crystal, space group, system, functional, remark, result, measured
HfSiC2, No. 186, -, PET-MAD-S 1.6 (machine-learned potential), -, Voigt–Reuss–Hill shear modulus 70.92 GPa; E_Hill 185.5 GPa; stiffness matrix element C11 280.3 GPa; stiffness matrix element C12 95.56 GPa; stiffness matrix element C13 89.85 GPa; stiffness matrix element C33 343.8 GPa, -
H4MgZnO4, C2/m, -0.75% uniaxial strain along [010], PBEsol+D3(BJ), -, theoretical band gap 2.90 eV, -
In2GaAs3, No. 119, -, PET-OMat-S+D3(BJ) (machine-learned potential), -, stiffness matrix element C44 36.95 GPa; isotropic Poisson ratio (VRH) 0.292; Vickers hardness (empirical model) 4.147 GPa; isotropic aggregate VP 4.143 km s⁻¹; S-wave velocity of the polycrystalline material 2.246 km s⁻¹; Debye characteristic temperature from elastic data 249.8 K, -
ordered Na0.5Li0.5S, No. 187, -, PW91, doubtful: it includes the strain energy of another functional's geometry, "E_rel (reference: P3m1 ordering, 50% unlike pairs) 0.294 meV per atom", -
carborundum, No. 44, -, RPBE, -, mean density of states in a window of roughly ±0.2 eV centred on EF 0.130 states/eV per atom, -
SbTaO4, No. 65, -, DFT-LDA, -, theoretical lowest direct band-gap energy E_dir 0.910 eV, "SbTaO4 (Pna21): band gap 3.7 eV (powder, diffuse reflectance)"
Ho4CrAs9, C2/m, -, GGA-PBE, -, cell parameter a 21.92 angstrom; lattice parameter b 3.786 angstrom; unit-cell parameter c 14.32 angstrom; angle between the a and c axes of the conventional cell 98.30 deg, -
orthorhombic Ag3Sn, -, -, BLYP, -, mean density of states in a window of roughly ±0.2 eV centred on EF 0.301 states/eV per atom, -
Zr5AuSn3, No. 193, -, r²SCAN, -, V/N 21.8 Å3/atom, -
h-BN, P63/mmc, at 2 GPa, HSE06@PBE, -, theoretical lowest direct band-gap energy E_dir 4.604 eV, "BN (hexagonal (h-BN), P63/mmc): smallest direct gap 6.45 eV (film, doped, 300 K, photocurrent excitation spectroscopy)"
MgCdTe2, R-3m, -, GGA-PBEsol, -, mass density 6.132 g/cc; mean nearest-neighbor separation 2.973 angstrom; cell parameter a 4.216 angstrom; unit-cell parameter c 20.68 angstrom; mean distance between the magnesium site and the 6 closest atoms 2.963 angstrom, -
MnFe2Pt4Co5, No. 47, -, GGA-PBEsol, -, mass density 13.89 g/cc; mean nearest-neighbor separation 2.541 angstrom; cell parameter a 3.653 angstrom; lattice parameter b 3.695 angstrom; unit-cell parameter c 11.00 angstrom; mean distance between the cobalt site and the 12 closest atoms 2.586 angstrom, -
HfVW, Imma, -, PET-OMat-S (machine-learned potential), -, compression modulus 171 GPa, -
ordered Ga4Sn0.5Ge0.5O8, No. 2, -2% biaxial strain in the (010) plane, r²SCAN, -, effective mass of electrons 0.28 m0, -
NaAg3Cl4, No. 215, -, GGA-PBE, -, mass density 3.581 g/cc; mean nearest-neighbor separation 2.629 angstrom; cell parameter a 6.095 angstrom; mean distance between the chlorine site and the 4 closest atoms 2.640 angstrom, -
GaB3N2As2, No. 25, -, rev-vdW-DF2, -, formation energy per atom 0.13 eV atom⁻¹, -
SnSSe, P3m1, P3m1 order with 20% unlike pairs, r2SCAN+D3(BJ), -, formation energy per atom -0.50 eV atom⁻¹, -
MgAl2HfO6, No. 164, -, MACE-MPA-0 (machine-learned potential), -, stiffness matrix element C44 102.9 GPa; isotropic Poisson ratio (VRH) 0.338; isotropic aggregate VP 6.790 km s⁻¹; S-wave velocity of the polycrystalline material 3.360 km s⁻¹; Debye characteristic temperature from elastic data 510.2 K, -
ordered AlSb0.25As0.75, No. 215, "+3% uniaxial strain along [001], other dimensions held", HSE, -, theoretical lowest direct band-gap energy E_dir 1.331 eV, -
LiTi3O4, No. 65, at 20 GPa, GGA-PBE, -, mean density of states in a window of roughly ±0.2 eV centred on EF 0.393 states/eV per atom, -
trigonal Se, P3221, -1.6% biaxial strain in the (10-10) plane, vdW-DF-cx, -, theoretical lowest direct band-gap energy E_dir 0.529 eV, unstrained Se (P3221): smallest direct gap 1.95 eV (at an unstated temperature)
Ta2NbC3, C2/m, +0.8% uniaxial strain along [001], PET-OMat-S (machine-learned potential), -, V/N 11.3 Å3/atom, -
ordered Ga2.5Al0.5N2P, No. 156, -, PET-MAD-S 1.6 (machine-learned potential), -, formation energy per atom -0.50 eV atom⁻¹, -
rock-salt tin antimonide, -, -, DFT-LDA, -, mean density of states in a window of roughly ±0.2 eV centred on EF 0.412 states/eV per atom; mean Fermi speed 14.16 10⁵ m/s; Voigt–Reuss–Hill shear modulus 30.02 GPa; E_Hill 77.35 GPa; stiffness matrix element C11 142.5 GPa; stiffness matrix element C12 20.05 GPa, -